Calculations on NbMo (Cmmm) (-1.5% biaxial strain in the (100) plane) with PBEsol yield a volume of 16 Å³/atom.
When SiC (R3m) is measured, the volume is 10.33 Å³/atom (diffraction). Calculations on SiC (R-3m) with PBEsol yield a volume of 11 Å³/atom.
Calculations on Ni₃GeSi₂ (No. 6) (+1% strain applied along the [001] axis) with PBEsol yield a volume of 12 Å³/atom.
Calculations on Ca₃ZnO₄ (calcium zinc oxide) (No. 221) with LDA yield a volume of 12 Å³/atom.
Calculations on HfC (R3m) with PBEsol yield a volume of 15 Å³/atom.
Calculations on intermetallic La₂NiIn₅Ga₅ (No. 119) (+1.6% equibiaxial strain in (001)) with SevenNet-0 (machine-learned potential) yield a volume of 24 Å³/atom.
With PBEsol, we obtain for intermetallic Fe₅Co₂ (No. 69) (+2.4% equibiaxial strain in (001)) a volume of 11 Å³/atom.
When unstrained CaCu3Ti4O12 (Im-3) is measured, the volume is 10.15 Å³/atom (diffraction). With SevenNet-0 (machine-learned potential), we obtain for A-site-ordered perovskite CaCu₃Ti₄O₁₂ (-0.75% equibiaxial strain in (001)) a volume of 10 Å³/atom.